DFT results

PBEsol predicts that C$_7$GePb$_2$Si$_6$ (P3m1) (same cell size and shape as Sn$_2$Si$_6$C$_7$Ge) has a density of electronic states g(E) within roughly 0.4 eV on either side of the Fermi level of 0.151 states/eV per atom.
PBEsol gives O$_6$ReW (P4/mmm) (8 GPa) a density of electronic states g(E) within roughly 0.2 eV on either side of the Fermi level of 0.159 states/eV per atom.
GFN1-xTB (tight binding) predicts that Ga$_3$N$_4$Sb (Pm) has a VRH shear modulus G of 34.65 GPa, a polycrystalline Young's modulus (Hill) of 93.78 GPa, a ν$_H$ of 0.353, a polycrystalline longitudinal elastic wave velocity v$_l$ of 5.028 km s⁻¹, a transverse elastic wave velocity in the polycrystal of 2.395 km s⁻¹ and a Debye temperature from elastic constants of 338.5 K.
HSE06 predicts that ordered Rb$_{0.75}$Na$_{0.25}$LiS (P$\bar{4}$3m) has a computed band-gap energy of 3.2 eV.
LDA predicts that a 2D sheet of nickelous oxide has an average nearest-neighbor distance ⟨d$_{NN}$⟩ of 1.848 Å, a thickness between the outermost atoms of 0.730 Å, a unit cell dimension a of 3.623 Å and an avg. NN distance at the Ni site (4 neighbors) of 1.848 Å.
HSE06@PBE gives ordered In$_{0.375}$Ga$_{0.625}$N (Pm) (under biaxial strain of +1.5% in the (001) plane) a computed min. direct gap of 1.785 eV.
r2SCAN predicts that cubic BaSnO3 (Pm-3m) (+1.5% biaxial strain in the (111) plane) has a strain energy of 5.988 meV per atom and an average in-plane normal stress (+ tensile, − compressive) of 4.696 GPa.
HSE06 gives ordered InTe$_{0.25}$Se$_{0.5}$S$_{0.25}$ (P3m1) a computed band-gap energy of 1.0 eV.
PBE gives antiperovskite La3InN (Pm-3m) (at 1 GPa) a computed band-gap energy of 0.0 eV.
PBEsol predicts that CoMnPdPt (Pmmm) has a ΔH$_f$ of -0.1 eV per atom.
PBEsol gives Cu$_4$LaNi (Cmmm) (under biaxial strain of -1% in the (001) plane) a computed band-gap energy of 0.0 eV.
PBEsol predicts that N$_2$NbTi (P$\bar{6}$m2) (same cell size and shape as HfTiN$_2$) has a computed band-gap energy of 0.0 eV.
PBE0@PBE predicts that a 2D sheet of ordered In$_{0.5}$Ga$_{0.5}$Se (same cell size and shape as InGaS$_2$) (remark: doubtful) has an IP of 6.2 eV.
LAK predicts that ordered Cd$_{0.5}$Hg$_{0.25}$Zn$_{0.25}$Te (P3m1) (P3m1 site ordering, fraction of unlike pairs = 10%) (remark: doubtful: it includes the strain energy of another functional's geometry) has a ΔH$_f$ of -0.4 eV per atom.
PBEsol gives delafossite CuO$_2$Rh (-0.8% uniaxial strain parallel to [1$\bar{1}$00]) a computed min. direct gap of 0.920 eV.
PBE gives barium ferroniobate (P4/mmm) (under biaxial strain of -1.5% in the (001) plane) a mean atomic volume of 14 Å3/atom.
vdW-DF2 gives rock-salt PbSe (Fm-3m) a mean atomic volume of 33 Å3/atom. As measured, it has a volume of 28.71 Å³/atom (diffraction).
HSE06@PBE predicts that Ba$_2$HfO$_4$ (I4/mmm) has a computed band-gap energy of 5.0 eV.
PBE predicts that PtSSe (P$\bar{1}$) (P$\bar{1}$ site ordering, fraction of unlike pairs = 54%) (remark: doubtful: it includes the strain energy of another functional's geometry) has a ΔH$_f$ of -0.3 eV per atom.
r2SCAN gives Li6O2ClBr (P4/mmm) (-2% biaxial strain in the (001) plane) an out-of-plane strain normal to (001) of 1.491 %.
r2SCAN0 gives BiSbSeTe$_2$ (Cm) (remark: doubtful: it includes the strain energy of another functional's geometry) a ΔE relative to the P21/m configuration of -1.235 meV per atom.
PBEsol predicts that BiPSe$_4$ (Cmcm) (remark: without LO-TO splitting) has a highest-frequency Γ mode without LO–TO splitting of 424 cm⁻¹.
HSE06@PBE gives HfO$_2$PbS (P4/mmm) a computed min. direct gap of 2.064 eV.
PBE0 predicts that orthorhombic yttrium orthochromite (remark: not the ground state) has a maximum spin magnetic moment on a single atom of 2.454 μB. In the lab, YCrO3 (Pnma) shows an ordered moment of 3 μB (orthorhombic perovskite, for Cr, neutron diffraction).
PBEsol gives HfO$_6$PbSrTi (Pm) (6 GPa) (remark: doubtful) an effective mass of electrons of 1.15 mₑ.
PET-MAD-S 1.6+D3(BJ) (machine-learned potential) gives Sc4YN5 (I4/mmm) a mean atomic volume of 12 Å3/atom.
PBE0@PBE predicts that ordered Ba$_{0.5}$Ca$_{0.5}$Hf$_{0.5}$Zr$_{0.5}$O$_3$ (I$\bar{4}$) has a computed min. direct gap of 6.431 eV.
PBE+D3(BJ) gives TiSn2S3Se3 (P3m1) (-1.5% biaxial strain in the (0001) plane) (remark: doubtful: the gap is so narrow that the bands may be crossed or inverted) a computed band-gap energy of 0.0 eV.
PBEsol gives ordered Hf$_{0.25}$Ti$_{0.75}$O$_2$ (C222) (under biaxial strain of -1.5% in the (100) plane) a mean atomic volume of 12 Å3/atom.
SevenNet-l3i5 (machine-learned potential) predicts that ordered Ga$_{0.5}$In$_{0.5}$As$_{0.5}$Sb$_{0.5}$ (P3m1) has a VRH shear modulus G of 19.42 GPa, a polycrystalline Young's modulus (Hill) of 50.51 GPa, a second-order elastic constant C$_{11}$ of 68.03 GPa, a second-order elastic constant C$_{12}$ of 27.70 GPa, a second-order elastic constant C$_{13}$ of 28.42 GPa and a second-order elastic constant C$_{33}$ of 74.57 GPa.
PBEsol predicts that ordered Sc$_{0.375}$Al$_{0.625}$N (Cm) has a mass per unit volume of 3.385 g/cm3, an average nearest-neighbor distance ⟨d$_{NN}$⟩ of 1.923 Å, a unit cell dimension a of 20.73 Å, a lattice constant b of 3.260 Å, a c-axis length of 5.765 Å and a β (conventional cell) of 106.0 deg.
PET-MAD-S 1.6+D3(BJ) (machine-learned potential) predicts that CdTeMoO6 (P-421m) (+1% biaxial strain in the (001) plane) has a frequency of the lowest Γ-point optical mode (negative values denote imaginary frequencies) of 44.50 cm⁻¹.